Relaxed structures from a DFT study of Ti on Ge's site in Ge (Fd-3m)

They can include metastable forms and reference structures, such as a clean host or a free molecule. Learned potentials proposed many of the starting structures, and made any amorphous part.

A periodic cell (Ge53Ti, net moment 2 μB), relaxed in r2SCAN with forces of up to 0.19 eV/Å left:
54
Lattice="8.5147 -8.5147 0 8.5147 0 8.5147 0 -8.5147 8.5147" pbc="T T T"
Ti 7.971 -9.053 2.025
Ge 7.917 -6.425 2.012
Ge 2.091 -0.592 2.004
Ge 4.988 -3.526 2.145
Ge 3.555 -4.956 3.539
Ge 9.353 -10.702 3.565
Ge 6.323 -7.669 3.574
Ge 7.809 -9.215 4.949
Ge 10.658 -6.372 4.92
Ge 7.825 -3.497 5
Ge 5.016 -0.687 5
Ge 4.896 -6.332 5.077
Ge 2.178 -3.611 5.072
Ge 6.382 -10.647 6.345
Ge 9.246 -13.566 6.433
Ge 12.111 -10.631 6.407
Ge 3.459 -7.784 6.43
Ge 9.248 -7.781 6.357
Ge 6.396 -4.917 6.409
Ge 7.819 -12.063 7.763
Ge 4.964 -9.212 7.761
Ge 10.655 -9.211 7.796
Ge 7.816 -6.376 7.795
Ge 13.523 -6.355 7.76
Ge 10.674 -3.514 7.761
Ge 4.921 -3.59 7.876
Ge 1.783 -6.735 8
Ge 15.009 -10.536 8.979
Ge 11.923 -13.62 9.104
Ge 6.41 -13.472 9.213
Ge 3.556 -10.623 9.212
Ge 9.232 -10.647 9.2
Ge 6.378 -7.798 9.2
Ge 12.101 -7.768 9.184
Ge 9.26 -4.934 9.184
Ge 10.655 -12.101 10.59
Ge 7.821 -9.207 10.617
Ge 13.515 -9.195 10.609
Ge 4.928 -6.373 10.591
Ge 10.658 -6.373 10.62
Ge 7.831 -3.516 10.601
Ge 12.079 -16.344 12.041
Ge 9.202 -13.465 12.042
Ge 14.893 -13.463 11.976
Ge 12.081 -10.652 11.977
Ge 9.239 -7.79 12.046
Ge 6.412 -10.616 12.063
Ge 13.491 -12.055 13.418
Ge 10.69 -9.229 13.43
Ge 7.803 -6.337 13.431
Ge 15 -16.303 14.916
Ge 12.078 -13.47 14.851
Ge 9.244 -10.549 14.919
Ge 8.244 -8.789 16.431

A periodic cell (Ge53Ti), relaxed in r2SCAN with forces of up to 0.22 eV/Å left:
54
Lattice="8.5147 -8.5147 0 8.5147 0 8.5147 0 -8.5147 8.5147" pbc="T T T"
Ge 4.987 -3.551 2.102
Ge 7.78 -6.263 2.179
Ge 2.263 -0.775 2.175
Ge 9.25 -10.672 3.536
Ge 6.387 -7.795 3.532
Ge 3.563 -4.976 3.517
Ge 7.839 -9.214 4.922
Ge 10.667 -6.384 4.942
Ge 4.958 -6.393 4.953
Ge 2.144 -3.585 4.955
Ge 7.823 -3.52 4.959
Ge 5.004 -0.714 4.951
Ge 6.413 -10.64 6.33
Ge 12.075 -10.648 6.349
Ge 6.406 -4.974 6.349
Ge 9.224 -13.5 6.36
Ge 3.554 -7.819 6.363
Ge 9.248 -7.803 6.361
Ge 4.966 -3.571 7.748
Ge 7.857 -0.676 7.7
Ge 7.825 -12.053 7.758
Ge 4.998 -9.23 7.755
Ge 10.664 -9.229 7.765
Ge 2.048 -6.483 7.78
Ge 7.824 -6.387 7.766
Ge 13.504 -6.384 7.762
Ge 10.669 -3.55 7.763
Ge 14.922 -10.643 9.133
Ge 6.394 -13.459 9.181
Ge 12.05 -13.515 9.155
Ge 3.595 -10.661 9.179
Ge 9.243 -10.645 9.194
Ge 6.407 -7.811 9.191
Ge 12.084 -7.8 9.184
Ge 9.25 -4.966 9.187
Ti 9.162 -16.404 9.398
Ge 10.672 -12.065 10.59
Ge 7.828 -9.224 10.603
Ge 13.521 -9.217 10.575
Ge 4.982 -6.387 10.587
Ge 10.662 -6.39 10.599
Ge 7.828 -3.534 10.577
Ge 14.922 -13.472 11.996
Ge 6.41 -10.638 12.033
Ge 12.103 -10.639 11.999
Ge 9.247 -7.808 12.03
Ge 12.126 -16.308 12.07
Ge 9.265 -13.429 12.08
Ge 13.51 -12.06 13.417
Ge 10.68 -9.235 13.421
Ge 7.814 -6.379 13.417
Ge 14.915 -16.309 14.849
Ge 12.098 -13.47 14.86
Ge 9.263 -10.643 14.857

A periodic cell (Ge53Ti, net moment 2 μB), relaxed in r2SCAN with forces of up to 0.13 eV/Å left:
54
Lattice="8.5147 -8.5147 0 8.5147 0 8.5147 0 -8.5147 8.5147" pbc="T T T"
Ge 4.981 -3.55 2.113
Ge 7.68 -6.217 2.183
Ge 2.292 -0.856 2.173
Ge 9.269 -10.69 3.542
Ge 6.377 -7.785 3.538
Ge 3.559 -4.982 3.518
Ge 7.841 -9.219 4.916
Ge 10.66 -6.392 4.915
Ge 4.952 -6.392 4.978
Ge 2.145 -3.598 4.982
Ge 7.822 -3.519 4.966
Ge 5.009 -0.714 4.963
Ge 6.413 -10.639 6.32
Ge 9.249 -7.802 6.347
Ge 9.247 -13.525 6.373
Ge 12.086 -10.653 6.352
Ge 3.534 -7.804 6.369
Ge 6.401 -4.962 6.353
Ge 7.833 -12.053 7.741
Ge 4.998 -9.222 7.743
Ge 13.495 -6.39 7.738
Ge 10.663 -3.557 7.738
Ge 7.906 -0.628 7.748
Ge 10.666 -9.225 7.765
Ge 2.034 -6.509 7.821
Ge 7.826 -6.386 7.766
Ge 4.982 -3.554 7.785
Ge 12.045 -13.519 9.139
Ge 6.365 -13.438 9.138
Ge 3.606 -10.682 9.141
Ge 14.957 -10.615 9.132
Ge 9.243 -10.646 9.183
Ge 6.404 -7.809 9.182
Ge 12.091 -7.8 9.178
Ge 9.254 -4.963 9.178
Ti 9.183 -16.365 9.524
Ge 10.671 -12.068 10.586
Ge 7.829 -9.222 10.598
Ge 13.526 -9.216 10.582
Ge 4.976 -6.387 10.586
Ge 10.663 -6.392 10.596
Ge 7.835 -3.535 10.583
Ge 12.117 -16.334 12.043
Ge 14.923 -13.476 11.99
Ge 9.241 -13.437 12.05
Ge 6.414 -10.635 12.025
Ge 12.099 -10.639 11.992
Ge 9.247 -7.807 12.025
Ge 13.51 -12.06 13.411
Ge 10.682 -9.235 13.422
Ge 7.818 -6.374 13.42
Ge 12.088 -13.48 14.831
Ge 14.939 -16.32 14.854
Ge 9.248 -10.625 14.858

A periodic cell (Ge127Ti), relaxed in r2SCAN:
128
Lattice="11.353 -11.353 0 11.353 0 11.353 0 -11.353 11.353" pbc="T T T"
Ge 7.797 -6.375 2.139
Ge 4.977 -3.557 2.14
Ge 10.598 -9.158 2.177
Ge 2.193 -0.758 2.179
Ge 12.069 -13.499 3.568
Ge 9.209 -10.636 3.568
Ge 6.382 -7.807 3.554
Ge 3.545 -4.974 3.554
Ge 10.65 -12.055 4.967
Ge 7.789 -9.225 4.984
Ge 13.48 -9.228 4.977
Ge 4.961 -6.393 4.972
Ge 10.644 -6.372 4.987
Ge 2.127 -3.567 4.985
Ge 7.805 -3.551 4.973
Ge 4.981 -0.711 4.988
Ge 12.053 -16.325 6.394
Ge 9.227 -13.478 6.38
Ge 14.899 -13.486 6.395
Ge 6.383 -10.651 6.395
Ge 12.062 -10.644 6.4
Ge 3.541 -7.812 6.392
Ge 9.222 -7.807 6.395
Ge 6.381 -4.973 6.392
Ge 10.643 -14.895 7.804
Ge 7.81 -12.065 7.805
Ge 13.485 -12.062 7.811
Ge 4.965 -9.231 7.803
Ge 10.645 -9.221 7.811
Ge 16.323 -9.218 7.805
Ge 2.121 -6.389 7.803
Ge 7.798 -6.391 7.81
Ge 13.488 -6.384 7.806
Ge 4.964 -3.555 7.811
Ge 10.644 -3.557 7.797
Ge 7.799 -0.709 7.795
Ge 12.062 -19.156 9.221
Ge 9.225 -16.317 9.222
Ge 14.894 -16.329 9.23
Ge 6.387 -13.48 9.225
Ge 12.065 -13.483 9.231
Ge 17.738 -13.482 9.225
Ge 3.549 -10.641 9.22
Ge 9.224 -10.644 9.23
Ge 14.905 -10.639 9.227
Ge 6.377 -7.812 9.231
Ge 12.068 -7.802 9.229
Ge 9.223 -4.97 9.226
Ge 10.642 -17.737 10.639
Ge 7.805 -14.902 10.643
Ge 13.481 -14.905 10.645
Ge 4.966 -12.061 10.641
Ge 10.646 -12.061 10.643
Ge 16.322 -12.06 10.639
Ge 2.122 -9.229 10.634
Ge 7.801 -9.228 10.643
Ge 13.486 -9.222 10.642
Ge 19.159 -9.226 10.643
Ge 4.969 -6.383 10.647
Ge 10.647 -6.384 10.639
Ge 16.328 -6.38 10.645
Ge 7.794 -3.559 10.639
Ge 13.482 -3.549 10.643
Ge 10.627 -0.728 10.599
Ge 20.567 -13.493 12.045
Ti 12.043 -22.018 12.129
Ge 14.902 -19.158 12.052
Ge 9.206 -19.137 12.064
Ge 6.388 -16.317 12.07
Ge 12.061 -16.325 12.068
Ge 17.737 -16.322 12.07
Ge 3.568 -13.502 12.065
Ge 9.225 -13.483 12.063
Ge 14.903 -13.482 12.061
Ge 6.382 -10.646 12.068
Ge 12.066 -10.643 12.065
Ge 17.74 -10.643 12.065
Ge 9.224 -7.805 12.059
Ge 14.906 -7.802 12.062
Ge 12.063 -4.967 12.065
Ge 13.484 -17.745 13.48
Ge 10.646 -14.899 13.478
Ge 16.322 -14.897 13.481
Ge 7.807 -12.064 13.479
Ge 13.486 -12.062 13.478
Ge 19.165 -12.061 13.474
Ge 4.963 -9.223 13.481
Ge 10.643 -9.223 13.476
Ge 16.322 -9.222 13.476
Ge 7.808 -6.388 13.479
Ge 13.484 -6.387 13.475
Ge 10.644 -3.543 13.473
Ge 14.922 -22 14.931
Ge 17.74 -19.16 14.899
Ge 12.062 -19.138 14.931
Ge 9.229 -16.315 14.908
Ge 14.901 -16.319 14.898
Ge 20.579 -16.316 14.896
Ge 6.391 -13.48 14.91
Ge 12.064 -13.48 14.901
Ge 17.746 -13.478 14.898
Ge 9.227 -10.645 14.901
Ge 14.903 -10.64 14.901
Ge 12.065 -7.806 14.899
Ge 16.322 -17.737 16.313
Ge 13.481 -14.901 16.316
Ge 19.161 -14.899 16.314
Ge 10.646 -12.062 16.318
Ge 16.323 -12.061 16.313
Ge 7.806 -9.227 16.316
Ge 13.477 -9.228 16.318
Ge 10.644 -6.385 16.311
Ge 17.74 -21.993 17.745
Ge 14.904 -19.155 17.739
Ge 20.577 -19.156 17.733
Ge 12.068 -16.32 17.745
Ge 17.74 -16.318 17.735
Ge 9.226 -13.482 17.741
Ge 14.903 -13.481 17.733
Ge 12.06 -10.646 17.745
Ge 19.159 -17.737 19.152
Ge 16.323 -14.898 19.152
Ge 13.483 -12.069 19.156
Ge 10.636 -9.223 19.156
Ge 20.56 -22.003 20.563
Ge 17.743 -19.155 20.58
Ge 14.906 -16.317 20.58
Ge 12.058 -13.501 20.563

A periodic cell (Ge53Ti, charge -1, net moment 1 μB), relaxed in r2SCAN with forces of up to 0.13 eV/Å left:
54
Lattice="8.5147 -8.5147 0 8.5147 0 8.5147 0 -8.5147 8.5147" pbc="T T T"
Ge 4.966 -3.547 2.122
Ge 7.742 -6.294 2.187
Ge 2.203 -0.784 2.197
Ge 9.248 -10.681 3.579
Ge 6.372 -7.788 3.569
Ge 3.548 -4.968 3.555
Ge 7.819 -9.221 4.951
Ge 4.95 -6.396 4.982
Ge 10.634 -6.387 4.952
Ge 2.119 -3.578 4.992
Ge 7.814 -3.526 4.981
Ge 4.979 -0.702 4.973
Ge 9.236 -13.499 6.393
Ge 6.387 -10.637 6.371
Ge 12.066 -10.646 6.384
Ge 3.538 -7.804 6.383
Ge 9.226 -7.803 6.393
Ge 6.384 -4.961 6.385
Ge 7.805 -12.064 7.782
Ge 4.962 -9.226 7.792
Ge 10.648 -9.226 7.801
Ge 2.064 -6.466 7.795
Ge 7.805 -6.38 7.801
Ge 13.488 -6.381 7.789
Ge 4.963 -3.551 7.8
Ge 10.647 -3.542 7.781
Ge 7.85 -0.643 7.756
Ge 6.372 -13.459 9.222
Ge 12.03 -13.501 9.161
Ge 3.559 -10.659 9.227
Ge 9.221 -10.65 9.222
Ge 14.932 -10.626 9.155
Ge 6.379 -7.804 9.223
Ge 12.075 -7.8 9.222
Ge 9.233 -4.955 9.221
Ti 9.198 -16.35 9.408
Ge 10.651 -12.073 10.62
Ge 7.806 -9.222 10.632
Ge 13.517 -9.223 10.611
Ge 4.942 -6.378 10.613
Ge 10.647 -6.384 10.632
Ge 7.808 -3.528 10.619
Ge 14.898 -13.476 12.028
Ge 12.077 -10.636 12.027
Ge 12.084 -16.323 12.083
Ge 9.214 -13.443 12.087
Ge 6.389 -10.64 12.065
Ge 9.226 -7.803 12.063
Ge 13.484 -12.059 13.451
Ge 10.655 -9.238 13.458
Ge 7.797 -6.368 13.458
Ge 14.9 -16.316 14.884
Ge 12.065 -13.481 14.884
Ge 9.215 -10.635 14.894

A periodic cell (Ge127Ti, charge -1, net moment 1 μB), relaxed in r2SCAN:
128
Lattice="11.353 -11.353 0 11.353 0 11.353 0 -11.353 11.353" pbc="T T T"
Ge 7.797 -6.377 2.127
Ge 4.971 -3.555 2.127
Ge 10.596 -9.161 2.17
Ge 2.173 -0.767 2.17
Ge 12.091 -13.507 3.582
Ge 9.214 -10.617 3.574
Ge 6.388 -7.809 3.553
Ge 3.546 -4.971 3.554
Ge 10.651 -12.06 4.96
Ge 7.79 -9.232 4.989
Ge 13.476 -9.225 4.962
Ge 4.967 -6.391 4.966
Ge 10.648 -6.364 4.991
Ge 2.124 -3.574 4.995
Ge 7.802 -3.546 4.965
Ge 4.979 -0.704 4.986
Ge 12.061 -16.329 6.396
Ge 9.229 -13.479 6.378
Ge 14.905 -13.488 6.394
Ge 6.381 -10.645 6.394
Ge 12.063 -10.644 6.391
Ge 3.545 -7.809 6.388
Ge 9.22 -7.801 6.393
Ge 6.385 -4.969 6.394
Ge 10.639 -14.903 7.8
Ge 7.804 -12.069 7.8
Ge 13.484 -12.064 7.804
Ge 4.967 -9.235 7.796
Ge 10.643 -9.223 7.804
Ge 16.323 -9.218 7.799
Ge 2.119 -6.388 7.797
Ge 7.803 -6.387 7.815
Ge 13.488 -6.384 7.799
Ge 4.968 -3.551 7.815
Ge 10.65 -3.553 7.789
Ge 7.799 -0.7 7.789
Ge 12.081 -19.155 9.213
Ge 9.223 -16.322 9.226
Ge 14.895 -16.33 9.228
Ge 6.38 -13.481 9.227
Ge 12.062 -13.486 9.224
Ge 17.747 -13.478 9.226
Ge 3.55 -10.627 9.212
Ge 9.219 -10.645 9.224
Ge 14.907 -10.643 9.223
Ge 6.377 -7.811 9.227
Ge 12.065 -7.801 9.223
Ge 9.228 -4.961 9.225
Ge 10.646 -17.747 10.634
Ge 7.799 -14.904 10.64
Ge 13.479 -14.905 10.642
Ge 4.955 -12.06 10.637
Ge 10.641 -12.064 10.638
Ge 16.326 -12.06 10.641
Ge 2.11 -9.245 10.617
Ge 7.8 -9.228 10.642
Ge 13.485 -9.223 10.637
Ge 19.169 -9.229 10.636
Ge 4.963 -6.39 10.649
Ge 10.648 -6.382 10.641
Ge 16.326 -6.382 10.639
Ge 7.806 -3.549 10.648
Ge 13.477 -3.541 10.634
Ge 10.65 -0.703 10.588
Ge 14.885 -19.171 12.036
Ge 20.592 -13.472 12.031
Ti 12.043 -22.012 12.144
Ge 9.21 -19.142 12.069
Ge 6.384 -16.319 12.072
Ge 12.061 -16.33 12.065
Ge 17.738 -16.322 12.058
Ge 3.556 -13.497 12.069
Ge 9.22 -13.484 12.062
Ge 14.904 -13.484 12.061
Ge 6.373 -10.643 12.065
Ge 12.063 -10.644 12.061
Ge 17.751 -10.645 12.063
Ge 9.223 -7.804 12.059
Ge 14.906 -7.804 12.061
Ge 12.063 -4.959 12.065
Ge 13.477 -17.755 13.478
Ge 10.642 -14.904 13.474
Ge 16.325 -14.9 13.477
Ge 7.799 -12.062 13.474
Ge 13.484 -12.064 13.477
Ge 19.184 -12.056 13.475
Ge 4.944 -9.23 13.477
Ge 10.643 -9.224 13.476
Ge 16.327 -9.225 13.473
Ge 7.803 -6.386 13.477
Ge 13.483 -6.385 13.473
Ge 10.651 -3.53 13.477
Ge 14.909 -22.021 14.926
Ge 17.73 -19.165 14.89
Ge 12.037 -19.135 14.932
Ge 9.225 -16.318 14.906
Ge 14.897 -16.325 14.889
Ge 20.583 -16.314 14.889
Ge 6.383 -13.479 14.905
Ge 12.06 -13.485 14.899
Ge 17.752 -13.474 14.889
Ge 9.221 -10.646 14.899
Ge 14.906 -10.643 14.898
Ge 12.067 -7.805 14.9
Ge 16.32 -17.739 16.308
Ge 13.483 -14.905 16.311
Ge 19.162 -14.899 16.308
Ge 10.645 -12.06 16.316
Ge 16.328 -12.063 16.311
Ge 7.8 -9.224 16.311
Ge 13.48 -9.231 16.317
Ge 10.644 -6.383 16.311
Ge 17.739 -21.995 17.741
Ge 14.899 -19.16 17.73
Ge 20.577 -19.159 17.729
Ge 12.065 -16.316 17.745
Ge 17.74 -16.319 17.731
Ge 9.223 -13.481 17.738
Ge 14.902 -13.481 17.73
Ge 12.062 -10.645 17.748
Ge 19.159 -17.738 19.148
Ge 16.32 -14.901 19.148
Ge 13.489 -12.069 19.155
Ge 10.639 -9.216 19.154
Ge 20.567 -22.011 20.554
Ge 17.745 -19.159 20.579
Ge 14.901 -16.317 20.579
Ge 12.045 -13.494 20.555

A periodic cell (Ge53Ti, charge -2, net moment 2 μB), relaxed in r2SCAN:
54
Lattice="8.5147 -8.5147 0 8.5147 0 8.5147 0 -8.5147 8.5147" pbc="T T T"
Ge 7.799 -6.375 2.149
Ge 4.968 -3.545 2.092
Ge 2.138 -0.714 2.149
Ge 9.254 -10.642 3.558
Ge 6.386 -7.774 3.557
Ge 3.556 -4.957 3.55
Ge 7.808 -9.22 4.95
Ge 4.96 -6.401 4.96
Ge 10.645 -6.384 4.957
Ge 2.112 -3.555 4.962
Ge 7.824 -3.54 4.965
Ge 4.973 -0.692 4.962
Ge 9.255 -13.476 6.383
Ge 6.393 -10.637 6.386
Ge 12.066 -10.647 6.38
Ge 3.554 -7.773 6.379
Ge 9.225 -7.804 6.39
Ge 6.382 -4.963 6.38
Ge 7.803 -12.077 7.792
Ge 4.951 -9.226 7.789
Ge 10.647 -9.228 7.805
Ge 2.124 -6.393 7.771
Ge 7.802 -6.383 7.804
Ge 13.498 -6.384 7.794
Ge 4.966 -3.549 7.804
Ge 10.648 -3.532 7.795
Ge 7.816 -0.698 7.775
Ge 12.057 -13.486 9.174
Ge 9.221 -10.655 9.23
Ge 14.907 -10.638 9.17
Ge 6.372 -7.807 9.228
Ge 12.075 -7.802 9.229
Ge 9.228 -4.954 9.229
Ti 9.225 -16.318 9.265
Ge 6.394 -13.488 9.254
Ge 3.541 -10.633 9.253
Ge 10.645 -12.086 10.634
Ge 7.803 -9.224 10.642
Ge 13.508 -9.226 10.63
Ge 4.942 -6.383 10.633
Ge 10.644 -6.386 10.643
Ge 7.803 -3.523 10.631
Ge 14.903 -13.482 12.046
Ge 12.064 -10.64 12.045
Ge 12.061 -16.345 12.077
Ge 9.198 -13.483 12.076
Ge 6.379 -10.65 12.069
Ge 9.224 -7.805 12.078
Ge 13.483 -12.061 13.467
Ge 10.653 -9.233 13.485
Ge 7.796 -6.377 13.486
Ge 14.896 -16.349 14.898
Ge 12.064 -13.481 14.905
Ge 9.198 -10.647 14.901

A periodic cell (Ge53Ti, charge -4, net moment 2 μB), relaxed in r2SCAN with forces of up to 0.12 eV/Å left:
54
Lattice="8.5147 -8.5147 0 8.5147 0 8.5147 0 -8.5147 8.5147" pbc="T T T"
Ge 4.981 -3.531 1.851
Ge 8.069 -6.675 2.18
Ge 1.848 -0.436 2.183
Ge 3.624 -4.892 3.468
Ge 9.231 -10.582 3.573
Ge 6.444 -7.808 3.575
Ge 4.997 -6.362 4.871
Ge 2.151 -3.522 4.872
Ge 7.793 -3.549 4.908
Ge 4.963 -0.724 4.91
Ge 7.753 -9.28 5.04
Ge 10.681 -6.347 5.054
Ge 9.28 -13.414 6.315
Ge 3.618 -7.748 6.313
Ge 12.066 -10.66 6.373
Ge 9.213 -7.815 6.419
Ge 6.371 -4.961 6.371
Ge 6.348 -10.683 6.504
Ge 2.268 -6.252 7.625
Ge 7.795 -12.163 7.837
Ge 4.872 -9.229 7.832
Ge 10.647 -9.246 7.82
Ge 7.784 -6.378 7.82
Ge 13.564 -6.39 7.829
Ge 4.966 -3.549 7.82
Ge 10.642 -3.46 7.831
Ge 7.782 -0.725 7.777
Ti 9.314 -16.231 8.955
Ge 12.064 -13.484 9.204
Ge 9.211 -10.685 9.236
Ge 14.905 -10.638 9.183
Ge 6.347 -7.815 9.235
Ge 12.089 -7.81 9.231
Ge 9.222 -4.938 9.231
Ge 6.549 -13.677 9.386
Ge 3.357 -10.471 9.384
Ge 7.783 -9.245 10.646
Ge 10.663 -6.367 10.64
Ge 10.624 -12.115 10.665
Ge 13.516 -9.232 10.657
Ge 4.918 -6.403 10.665
Ge 7.802 -3.507 10.655
Ge 6.315 -10.713 12.002
Ge 9.225 -7.804 12.049
Ge 11.995 -16.336 12.116
Ge 9.202 -13.555 12.111
Ge 14.888 -13.482 12.068
Ge 12.057 -10.66 12.07
Ge 13.474 -12.07 13.515
Ge 10.642 -9.224 13.486
Ge 7.804 -6.386 13.484
Ge 14.871 -16.378 14.873
Ge 9.163 -10.669 14.877
Ge 12.084 -13.458 15.018

A periodic cell (Ge127Ti), relaxed in r2SCAN:
128
Lattice="11.353 -11.353 0 11.353 0 11.353 0 -11.353 11.353" pbc="T T T"
Ge 7.793 -6.375 2.137
Ge 4.979 -3.561 2.136
Ge 10.611 -9.186 2.163
Ge 2.166 -0.742 2.164
Ge 12.071 -13.497 3.566
Ge 9.21 -10.635 3.566
Ge 6.385 -7.807 3.554
Ge 3.545 -4.969 3.552
Ge 10.646 -12.061 4.968
Ge 7.792 -9.226 4.987
Ge 13.482 -9.224 4.972
Ge 4.964 -6.389 4.972
Ge 10.642 -6.373 4.988
Ge 2.128 -3.564 4.985
Ge 7.806 -3.549 4.973
Ge 4.982 -0.712 4.987
Ge 12.056 -16.328 6.394
Ge 9.226 -13.48 6.385
Ge 14.898 -13.482 6.391
Ge 6.378 -10.649 6.394
Ge 12.063 -10.643 6.389
Ge 3.542 -7.81 6.385
Ge 9.225 -7.807 6.393
Ge 6.383 -4.969 6.388
Ge 10.643 -14.9 7.808
Ge 7.808 -12.064 7.808
Ge 13.482 -12.062 7.812
Ge 4.967 -9.223 7.805
Ge 10.646 -9.227 7.812
Ge 16.324 -9.218 7.811
Ge 2.13 -6.385 7.804
Ge 7.801 -6.39 7.807
Ge 13.49 -6.384 7.811
Ge 4.964 -3.552 7.808
Ge 10.639 -3.557 7.803
Ge 7.797 -0.715 7.801
Ge 12.056 -19.147 9.213
Ge 9.221 -16.318 9.223
Ge 14.897 -16.321 9.229
Ge 6.387 -13.481 9.225
Ge 12.063 -13.483 9.228
Ge 17.735 -13.485 9.226
Ge 3.556 -10.65 9.212
Ge 9.225 -10.645 9.229
Ge 14.903 -10.64 9.225
Ge 6.385 -7.809 9.229
Ge 12.065 -7.802 9.225
Ge 9.22 -4.973 9.226
Ge 10.637 -17.738 10.646
Ge 7.806 -14.9 10.646
Ge 4.965 -12.068 10.647
Ge 10.647 -12.062 10.648
Ge 16.324 -12.059 10.645
Ge 2.155 -9.197 10.61
Ge 7.801 -9.232 10.649
Ge 13.485 -9.222 10.645
Ge 19.162 -9.223 10.648
Ge 4.968 -6.387 10.646
Ge 10.647 -6.385 10.646
Ge 16.323 -6.384 10.643
Ge 7.797 -3.558 10.644
Ge 13.484 -3.546 10.649
Ge 10.617 -0.735 10.609
Ge 13.477 -14.906 10.65
Ti 12.063 -21.998 12.076
Ge 14.906 -19.151 12.069
Ge 9.208 -19.141 12.074
Ge 6.387 -16.319 12.062
Ge 12.055 -16.323 12.067
Ge 17.734 -16.324 12.066
Ge 3.564 -13.498 12.075
Ge 9.226 -13.482 12.063
Ge 14.902 -13.482 12.057
Ge 20.566 -13.492 12.06
Ge 6.382 -10.651 12.068
Ge 12.066 -10.641 12.064
Ge 17.741 -10.639 12.066
Ge 9.224 -7.807 12.057
Ge 14.904 -7.803 12.062
Ge 12.066 -4.966 12.066
Ge 13.475 -17.742 13.487
Ge 10.643 -14.899 13.486
Ge 16.322 -14.898 13.48
Ge 7.807 -12.068 13.484
Ge 13.487 -12.063 13.48
Ge 19.162 -12.059 13.483
Ge 4.963 -9.232 13.488
Ge 10.643 -9.224 13.48
Ge 16.321 -9.222 13.484
Ge 7.809 -6.388 13.478
Ge 13.484 -6.389 13.483
Ge 10.648 -3.546 13.483
Ge 14.916 -22.007 14.925
Ge 17.739 -19.159 14.895
Ge 12.053 -19.143 14.924
Ge 9.225 -16.318 14.905
Ge 14.902 -16.32 14.895
Ge 20.578 -16.319 14.896
Ge 6.387 -13.483 14.905
Ge 12.067 -13.481 14.899
Ge 17.742 -13.48 14.898
Ge 9.225 -10.645 14.897
Ge 14.902 -10.642 14.9
Ge 12.062 -7.807 14.898
Ge 16.323 -17.738 16.315
Ge 13.484 -14.904 16.317
Ge 19.162 -14.9 16.317
Ge 10.645 -12.065 16.315
Ge 16.321 -12.063 16.318
Ge 7.804 -9.227 16.315
Ge 13.477 -9.23 16.319
Ge 10.643 -6.388 16.317
Ge 17.743 -21.99 17.747
Ge 14.905 -19.155 17.739
Ge 20.575 -19.159 17.732
Ge 12.07 -16.315 17.747
Ge 17.74 -16.317 17.734
Ge 9.227 -13.481 17.739
Ge 14.901 -13.483 17.734
Ge 12.057 -10.647 17.738
Ge 19.161 -17.737 19.152
Ge 16.324 -14.898 19.155
Ge 13.479 -12.069 19.154
Ge 10.638 -9.226 19.155
Ge 20.562 -22 20.564
Ge 17.747 -19.153 20.579
Ge 14.906 -16.312 20.579
Ge 12.059 -13.496 20.566
